Calculated properties

Q: What does evGW@r²SCAN give for SrAg2GeS2Se2 in P1 (-3% biaxial strain in the (010) plane)?
A: The calculated direct band gap is 1.368 eV.

Task: estimate the rev-vdW-DF2 result for HfSn2PtS8 in P3m1 (+3.6% biaxial strain in the (0001) plane).
Answer: calculated direct band gap 1.254 eV

Task: estimate the HSE06 result for ullmannite-type IrBiSe (uniaxially strained by -1.6% along [111]).
Answer: calculated direct band gap 1.621 eV, E_strained − E_unstrained 3.189 meV per atom and σ_uniaxial (tensile > 0) -2.968 GPa

Task: estimate the LDA result for HfTiO4 in No. 113 (+1% biaxial strain parallel to (001), zero out-of-plane strain).
Answer: calculated direct band gap 2.369 eV

Q: What does HSE06 give for Li6PO5Br in No. 216 (ε_biax = +1% in the (001) plane)?
A: The calculated direct band gap is 7.014 eV, the E_strained − E_unstrained is 0.632 meV per atom and the average in-plane stress (tensile positive) is 1.174 GPa.

Q: What does HSE06+D3 give for Bi2Sb2STe5 in No. 10 (ε_biax = +1% in the (001) plane)?
A: The calculated direct band gap is 0.415 eV, the E_strained − E_unstrained is 1.453 meV per atom and the average in-plane stress (tensile positive) is 0.748 GPa.

Task: estimate the DD-RSH-CAM result for Sc2S2Te in Immm.
Answer: calculated direct band gap 2.344 eV

Task: estimate the rVV10 result for K5AuAs2 in No. 166.
Answer: calculated direct band gap 0.901 eV

Task: estimate the HSE06 result for BaCa2GaO4F in No. 140 (ε_biax = -2% in the (001) plane).
Answer: calculated direct band gap 6.192 eV, E_strained − E_unstrained 8.155 meV per atom and average in-plane stress (tensile positive) -4.632 GPa

Task: estimate the GW (G0W0 from r²SCAN) result for InAl4AsSb4 in No. 44.
Answer: calculated direct band gap 1.843 eV

Q: What does r²SCANh give for Na2LiRhH6 in P-3m1?
A: The calculated direct band gap is 4.248 eV.

Task: estimate the HSE06 result for Cd3ZnSe3Te in No. 6.
Answer: calculated direct band gap 1.607 eV

Task: estimate the AM05 result for LiTlO in No. 59.
Answer: calculated direct band gap 0.941 eV

Q: What does DD-RSH-CAM give for C8H8BrNO2 in P21?
A: The calculated direct band gap is 5.131 eV.

Task: estimate the HSE06 result for Ga4BSbAs4 in No. 44.
Answer: calculated direct band gap 0.620 eV

Q: What does B3PW91 give for SiAsS3 in C2/m?
A: The calculated direct band gap is 2.844 eV and the median optical transition energy is 5.429 eV.

Task: estimate the mBJ result for NaLiRaSnTe4 in No. 82.
Answer: calculated direct band gap 1.504 eV

Q: What does PBEsol give for SrLa2PbO6 in No. 148?
A: The calculated direct band gap is 2.867 eV.

Task: estimate the HISS+SOC result for HfSnPt2S8 in P2/m (-1% biaxial strain in the (001) plane).
Answer: calculated direct band gap 2.006 eV

Task: estimate the r²SCANh result for In6AsP5 in P31m (+3% shear strain between [11-20] and [1-100]).
Answer: calculated direct band gap 1.364 eV

Q: What does LC-ωPBE give for BaCa3Ge4O12 in No. 6 (-3.6% biaxial strain parallel to (100), zero out-of-plane strain)?
A: The calculated direct band gap is 9.621 eV.

Q: What does mBJ give for AuAl2S3I in No. 8?
A: The calculated direct band gap is 2.204 eV.

Q: What does DD-r²SCANH give for K2PdHg2Cl8 in No. 12?
A: The calculated direct band gap is 4.572 eV.

Task: estimate the HSE06 result for LaInHgS3 in No. 63 (uniaxially strained by +1% along [100]).
Answer: calculated direct band gap 1.538 eV

Q: What does CAM-B3LYP give for Ba2BiTaO6 in No. 12?
A: The calculated direct band gap is 6.510 eV.
As measured, Ba2BiTaO6 (R-3) has a band gap of 3.2 eV (film, 40 nm, optical absorption).

Q: What does HSE06 give for In4GaN5 in No. 87 (uniaxially strained by -0.8% along [100])?
A: The calculated direct band gap is 2.137 eV, the E_strained − E_unstrained is 0.639 meV per atom and the σ_uniaxial (tensile > 0) is -1.996 GPa.
Measurements on Ga0.2In0.8N (alloy, P63mc) find a band gap of 0.98 eV (film, 10 K, photoluminescence).

Q: What does HISS give for C12H14Ru in No. 19 (at 1.5 gigapascals)?
A: The calculated direct band gap is 4.383 eV.

Task: estimate the DD-RSH-CAM result for MgGeP2 in No. 122 (at 1.5 gigapascals).
Answer: calculated direct band gap 2.058 eV
As measured, MgGeP2 (sphalerite, F-43m) at ambient pressure has a band gap of 2.0 eV.

Task: estimate the WC result for LiSr2AuO4 in No. 123 (ε_biax = -2% in the (001) plane).
Answer: calculated direct band gap 1.349 eV

Task: estimate the PBEsol+D3 result for BaMgSeSO8 in No. 146 (at 7.5 gigapascals).
Answer: calculated direct band gap 4.595 eV

Q: What does r2SCAN give for ZrGeO4 in No. 65?
A: The calculated direct band gap is 1.946 eV.

Task: estimate the DD-r²SCANH result for AsCl3 in No. 14 (at 8 gigapascals).
Answer: calculated direct band gap 4.321 eV